Within DFT-HSE06, Ba2Lu2O5 [Ima2] is found to have a computed smallest direct gap of 3.79 eV.
Li2CdSiO4 [Pnma] was studied in DFT-HSE06, where its computed smallest direct gap equals 4.76 eV.
NbCoSn half-Heusler was studied in DFT-HSE06, where its computed smallest direct gap equals 1.69 eV.
Zn2GaO2N [Cmc21] was studied in DFT-HSE06, where its computed smallest direct gap equals 2.36 eV, its computed energy gap including spin-orbit interaction equals 2.36 eV, its calculated density equals 5.81 g/cm³ and its energy relative to competing phases equals 5 meV per atom.
the hafnium osmium germanide Hf4Os7Ge6 [Im-3m] was studied in DFT-HSE06, where its computed smallest direct gap equals 0.41 eV.
Within DFT-HSE06, rock-salt barium polonide is found to have a computed smallest direct gap of 2.54 eV and a computed energy gap including spin-orbit interaction of 1.26 eV.
Within HSEsol, CaZnF4 [I41/a] is found to have a computed smallest direct gap of 7.70 eV, a calculated density of 4.04 g/cm³ and an energy relative to competing phases of 13 meV per atom.
Within DFT-HSE06, Pr2Hf2O7 pyrochlore (remark: 4f levels left out) is found to have a computed smallest direct gap of 5.67 eV.
Within DFT-HSE06, GeSb2Se4 [R3m] is found to have a computed smallest direct gap of 0.32 eV and a computed energy gap including spin-orbit interaction of 0.11 eV.
monazite-type strontium selenate was studied in DFT-HSE06, where its computed smallest direct gap equals 5.94 eV and its computed energy gap including spin-orbit interaction equals 5.92 eV.
Within DFT-HSE06, the magnesium gold fluoride MgAuF5 [P-1] is found to have a computed smallest direct gap of 4.52 eV.
Within DFT-HSE06, the magnesium indium sulfide Mg2In2S5 [P-3m1] is found to have a computed smallest direct gap of 2.20 eV, a computed energy gap including spin-orbit interaction of 2.17 eV, a calculated density of 3.44 g/cm³ and an energy relative to competing phases of 22 meV per atom.
Within DFT-HSE06, the thallium lead hafnium selenide Tl2PbHfSe4 [C2/c] is found to have a computed smallest direct gap of 2.03 eV and a computed energy gap including spin-orbit interaction of 0.74 eV.
As measured, Bi2O2(TeO3) (Aem2) has a band gap of 3.21 eV and a density of 7.78 g/cm³ (smirnite, specific gravity). Within DFT-HSE06, smirnite (Bi2O2(TeO3)) is found to have a computed smallest direct gap of 3.61 eV, a computed energy gap including spin-orbit interaction of 3.43 eV, a calculated density of 7.63 g/cm³ and an energy relative to competing phases of -44 meV per atom.
Within DFT-HSE06, DySbTe2Se [R3m] (remark: 4f levels left out) is found to have a computed smallest direct gap of 1.37 eV.
Within DFT-HSE06, LaI4 [P-1] is found to have a computed smallest direct gap of 2.39 eV and a computed energy gap including spin-orbit interaction of 2.23 eV.
Bi2(SeO3)3 (bismuth(III) selenite) [P21/c] was studied in DFT-HSE06, where its computed smallest direct gap equals 4.87 eV and its computed energy gap including spin-orbit interaction equals 3.99 eV.
Ra3Lu4O9 [R-3] was studied in DFT-HSE06, where its computed smallest direct gap equals 4.62 eV.
Within DFT-HSE06, Cs2CdI4 [Pnma] is found to have a computed smallest direct gap of 3.90 eV and a computed energy gap including spin-orbit interaction of 3.66 eV.
Within DFT-HSE06, GaGe2Sb [I-42d] is found to have a computed smallest direct gap of 0.41 eV and a computed energy gap including spin-orbit interaction of 0.27 eV.
Within DFT-HSE06, LiSrGaN2 [P21/c] is found to have a computed smallest direct gap of 3.06 eV and a computed energy gap including spin-orbit interaction of 3.05 eV.
Dion–Jacobson layered perovskite CsBiNb2O7 was studied in DFT-HSE06, where its computed smallest direct gap equals 4.11 eV.
Within DFT-HSE06, Sn(PO4)F [Pnma] is found to have a computed smallest direct gap of 4.98 eV and a computed energy gap including spin-orbit interaction of 4.97 eV.
Within DFT-HSE06, the bismuth indium sulfide BiInS2 [P21/c] is found to have a computed smallest direct gap of 0.91 eV, a calculated density of 6.14 g/cm³ and an energy relative to competing phases of 195 meV per atom.
Li7TaO6 [R3] was studied in DFT-HSE06, where its computed smallest direct gap equals 6.40 eV, its computed energy gap including spin-orbit interaction equals 6.14 eV, its calculated density equals 4.23 g/cm³ and its energy relative to competing phases equals 32 meV per atom.
the cesium gallium oxide Cs3GaO3 [C2/m] was studied in DFT-HSE06, where its computed smallest direct gap equals 4.26 eV and its computed energy gap including spin-orbit interaction equals 4.26 eV.
Measurements on IrSb2 (P21/c) find a band gap of 0.98 eV (polycrystal, from high-temperature transport measurements). the iridium antimonide IrSb2 [P21/c] was studied in DFT-HSE06, where its computed smallest direct gap equals 1.06 eV and its computed energy gap including spin-orbit interaction equals 0.82 eV.
Within DFT-HSE06, the strontium cadmium tungsten oxide Sr2CdWO6 [P21/c] is found to have a computed smallest direct gap of 4.84 eV, a computed energy gap including spin-orbit interaction of 4.62 eV, a calculated density of 6.91 g/cm³ and an energy relative to competing phases of -18 meV per atom.
Within DFT-HSE06, NaGeSbO5 [C2/c] is found to have a computed smallest direct gap of 4.14 eV and a computed energy gap including spin-orbit interaction of 4.14 eV.
Within DFT-HSE06, the scandium rhodium oxide Sc3RhO6 [Ia-3] is found to have a computed smallest direct gap of 3.13 eV.
Within DFT-HSE06, beta-hafnium molybdate [C2/c] is found to have a computed smallest direct gap of 4.55 eV, a calculated density of 5.79 g/cm³ and an energy relative to competing phases of 44 meV per atom.
Cu2InBSe4 [I-42m] was studied in DFT-HSE06, where its computed smallest direct gap equals 0.83 eV and its computed energy gap including spin-orbit interaction equals 0.74 eV.